Q: What does r2SCAN meta-GGA give for LiMgGaO3 in Cmc2_1?
A: The clamped-ion permittivity ε∞ computed with the r2SCAN functional is 3.04.

Q: What does r2SCAN meta-GGA give for Sr2TaO4Cl in Pbcm?
A: The formation enthalpy is -3.18 eV per atom.

Task: estimate the r2SCAN meta-GGA result for Y7ThB16 in P6/mmm.
Answer: net spin moment 0.00 μ_B/atom

Q: What does r2SCAN meta-GGA give for Pb2Cu2S2F3 in P4/nmm (remark: the magnetic order is undecided)?
A: The highest magnetic moment on any atom is 0.16 Bohr magnetons, the magnetization is 0.05 T, the spin polarization ratio at the Fermi energy (absolute value) is 50 % and the magnetic energy difference ΔE = E_other − EFM (lowest-energy other order) is 2 meV per magnetic atom.

Q: What does r2SCAN+rVV10 give for ordered AlGe0.75Si0.25SbO6 in Pmm2?
A: The bulk modulus B is 244 GPa.

Q: What does r2SCAN+rVV10 give for zinc-blende cadmium monosulfide?
A: The formation enthalpy is -0.78 eV per atom.
Measurements on it find a formation enthalpy of -147.6 kJ/mol (powder, 298 K, oxide melt drop solution calorimetry).

Task: estimate the r2SCAN+rVV10 result for CsLi3Ba4As3 in P-6m2.
Answer: net spin moment 0.09 μ_B/atom

Q: What does r2SCAN+U give for a (401)-oriented surface of red copper oxide in C2/m?
A: The specific surface energy is 0.60 J m⁻².

Q: What does DFT (PBEsol) give for KTa2W2N5 in P-6m2?
A: The formation enthalpy is -0.89 eV per atom.

Q: What does r2SCAN meta-GGA give for pyrochlore dysprosium digermanate?
A: The mass per unit volume is 7.92 g/cm³ and the energy relative to competing phases is -53 meV per atom.

Task: estimate the r2SCAN meta-GGA result for a (211)-oriented surface of Ir2Si in P4/nmm.
Answer: specific surface energy 1.67 J m⁻²

Task: estimate the r2SCAN+rVV10 result for Ba5Ru2O9I2 in P6_3mc.
Answer: highest magnetic moment on any atom 1.40 Bohr magnetons, magnetization 0.00 T and magnetic energy difference ΔE = E_other − EFM (lowest-energy other order) -82 meV per magnetic atom